compound, symmetry, case, functional, remark, result, measured
cubic ScAl2, #227, constrained to the ScCo2 lattice, DFT-PBE, -, N(E) within ~0.2 eV of EF 0.578 states/eV per atom, -
cubic Au, #225, -, DFT-PBEsol, -, N(E) within ~0.2 eV of EF 0.283 states/eV per atom; mean magnitude of the group velocity on the Fermi surface 13.38 10⁵ m/s; Hill shear modulus 24.59 GPa; E_VRH 70.50 GPa; elastic stiffness c11 195.1 GPa; elastic stiffness c12 168.0 GPa, "shear modulus 27 GPa (approximate value), Young's modulus 79 GPa, C11 186 GPa (fcc, single crystal, 298 K), C12 157 GPa (single crystal, 298 K, adiabatic)"
Na4OsN2S, P4/mmm, -, DFT-r2SCAN, -, computed VBM–CBM gap 0.00 eV, -
monoclinic ordered RbCuCl1.5Br1.5, #8, -, PET-OMat-S (machine-learned potential), -, cell volume per atom 29.2 Å3/atom, -
Ti3GeO8, Pm, -1% uniaxial strain along [010], DFT-PBEsol, -, strain energy 0.664 meV per atom; uniaxial normal stress (compression negative) -0.973 GPa, -
Ga3AlN3As, R3m, -, MACE-MPA-0 (machine-learned potential), -, cell volume per atom 13.7 Å3/atom, -
Zn5S4Se, I-4m2, -2.4% biaxial strain in the (001) plane, DFT-r2SCAN, -, computed VBM–CBM gap 2.43 eV, -
In3GaAs4, R3m, +0.8% biaxial strain in the (0001) plane, MACE-MPA-0 (machine-learned potential), without LO-TO splitting, maximum zone-center phonon frequency (no LO-TO splitting) 231 cm⁻¹, -
orthorhombic TlAuO, #67, -, revPBE, -, enthalpy of formation -0.23 eV per atom, -
trigonal Zn2PCl, #156, -, MACE-MPA-0+D3(BJ) (machine-learned potential), -, cell volume per atom 22.3 Å3/atom, -
cubic HfS2, #205, -, revPBE, doubtful: it includes the strain energy of another functional's geometry, ΔE vs. 1T structure 282.1 meV per atom, -
CdZn4Se5, I-4m2, -2% uniaxial strain along [001], Stillinger-Weber (force field), -, cell volume per atom 23.5 Å3/atom, -
tetragonal HfWO5, #107, -, DFT-PBEsol, -, electron effective mass 0.42 mₑ, -
orthorhombic AgAl, #65, pressure: 5 GPa, DFT-PBEsol, -, cell volume per atom 15.8 Å3/atom, AgAl (R-3m) at ambient pressure: volume 17.18 Å³/atom (diffraction)
trigonal LaNdO3, #156, under biaxial strain of -0.5% in the (0001) plane, DFT-PBE, -, total magnetic moment per atom 0.60 μ_B/atom, -
HfPtSe4, P2/m, -, r²SCAN+D3(BJ), -, enthalpy of formation -0.91 eV per atom, -
monoclinic ordered InP0.25As0.75, #7, -, GFN1-xTB (tight binding), -, highest Γ-point phonon frequency of the simulation cell 329.3 cm⁻¹; E − E(Pmm2 ordering) 0.045 meV per atom, -
rhombohedral MgSnN2, #160, pressure: 10 GPa, PET-OMAD-S (machine-learned potential), -, lowest zone-center optical phonon frequency (negative if imaginary) 115.2 cm⁻¹, -
orthorhombic Ti3SiO8, #65, shear strain of +2.4% between the [010] and [100] directions, DFT-PBEsol, -, computed VBM–CBM gap 1.55 eV, -
tetragonal Cd2CrO4, #139, -, revPBE+U, -, N(E) within ~0.2 eV of EF 0.171 states/eV per atom; near-EF spin polarization 99.75 %; max. atomic spin moment ms 2.104 μB, -
trigonal PbSiGe2, #156, pressure: 6 GPa, DFT-PBE, -, a-axis length 4.062 Å; c lattice constant 6.873 Å; theoretical density 6.434 g/cm3; average nearest-neighbor distance ⟨dNN⟩ 2.448 Å; minimum first-shell coordination distance d_min of Ge 2.369 Å; d_max from Ge to its first coordination shell 2.676 Å, -
SnSi4Ge5, Cm, +0.8% uniaxial strain along [001], DFT-PBEsol, -, strain energy 0.630 meV per atom; uniaxial normal stress (compression negative) 1.156 GPa, -
trigonal Sn3S5Se, #156, pressure: 1.5 GPa, HSE06@PBE, -, "computed direct gap Eg,dir 1.935 eV", -
zinc-blende AlSb, -, -, PET-MAD-S 1.6 (machine-learned potential), without LO-TO splitting, maximum zone-center phonon frequency (no LO-TO splitting) 305 cm⁻¹, highest zone-centre phonon 319 cm⁻¹ (infrared reststrahlen reflectivity)
cubic perovskite SrNbO3, -, -, revTPSS, doubtful, N(E) within ~0.2 eV of EF 0.245 states/eV per atom, -
trigonal NaCaLaCl6, #149, -, HSE06@PBE, doubtful, computed VBM–CBM gap 8.11 eV, -
Mn3Co2Ni, P-3m1, -, SevenNet-0 (machine-learned potential), -, elastic stiffness c44 26.38 GPa, -
cubic Pb2FeBiO6, #225, pressure: 5 GPa, PET-OMat-S (machine-learned potential), not the ground state, cell volume per atom 13.6 Å3/atom, -
Os4GeSi3, R3, -3% biaxial strain in the (11-20) plane, DFT-PBEsol, doubtful: the gap is so narrow that the bands may be inverted, electron effective mass 0.78 mₑ, -
hexagonal Co4GeBi, #187, -, DFT (LDA), -, total magnetic moment per atom 0.00 μ_B/atom, -
trigonal HfZrSnSe6, #156, -, HSE06@PBE, -, computed VBM–CBM gap 0.96 eV, -
tetragonal Sr2PbHf3O9, #123, -, HSE06@PBE, -, computed VBM–CBM gap 4.47 eV, -